ordered Ge₁.₅Si₁.₅N₄ [P3], under biaxial strain of +2% in the (112̄0) plane by DFT (PBEsol) → calculated band gap 3.0 eV
Sc4AlN5 [R-3m], -2.4% biaxial strain in the (0001) plane by DFT (PBE) → volume 10 Å³/atom
ordered Hf₀.₅Zr₀.₅O₂ [R3̄m], at 1.5 GPa by DFT (PBEsol) → electron effective mass 0.82 m_e
simple cubic Sb by rev-vdW-DF2 (remark: doubtful: it includes the strain energy of another functional's geometry) → energy relative to the R-3m structure 63.18 meV/atom
BeSc₂P₂S [P6̄m2] by DFT (PBEsol) → calculated smallest direct gap 1.070 eV
CaZrO₂Se [Amm2] by DFT (PBE) (remark: doubtful) → hole mass (harmonic mean over directions) 1.739 m_e
FeCoB₂ [I4̄m2] by DFT (r2SCAN) → density of states within about 0.2 eV of the Fermi level 0.310 states/eV per atom, spin polarisation near the Fermi level -34.68 %, largest spin moment on one atom 1.990 μB
CaCu₂O₂ [I4₁/amd] by DFT (r2SCAN) → lattice constant a 5.241 Å, lattice constant c 9.547 Å, density 5.044 g/cm³, mean distance to the nearest neighbour 1.933 Å, shortest distance from Ca to its first shell of neighbours 2.278 Å, longest distance from Ca to its first shell of neighbours 2.278 Å
CaMg₂Sb₂ [P3̄m1] by PBE0@PBE → calculated smallest direct gap 2.569 eV
hexagonal CdS by DFT (PBEsol) → volume 25 Å³/atom [lab value: volume 25.12 Å³/atom (diffraction)]
hexagonal diamond Sn [P63/mmc], -3% biaxial strain in the (11-20) plane by DFT (PBEsol) → lattice constant a 4.536 Å, lattice constant c 7.349 Å, density 5.867 g/cm³, mean distance to the nearest neighbour 2.784 Å, shortest distance from Sn to its first shell of neighbours 2.784 Å, longest distance from Sn to its first shell of neighbours 2.806 Å [lab value: unstrained Sn (white (β), I41/amd): density 7.28 g/cm³ (298 K)]
L12 Pd₃Au by DFT (r2SCAN) → volume 16 Å³/atom
Mg4MnCdTl [P-1] by DFT (PBE) → magnetic moment 0.0 μB/atom
Gd₂CuO₄ [I4/mmm] by DFT (r2SCAN) → magnetic moment 2.0 μB/atom
VMoN₂ [P6̄m2], under biaxial strain of -1% in the (0001) plane by DFT (r2SCAN) → density of states within about 0.2 eV of the Fermi level 0.509 states/eV per atom, energy relative to the unstrained cell 4.173 meV/atom, mean in-plane stress, positive in tension -7.061 GPa
GaB₄P₅ [Cm] by LAK → hole mass (harmonic mean over directions) 0.314 m_e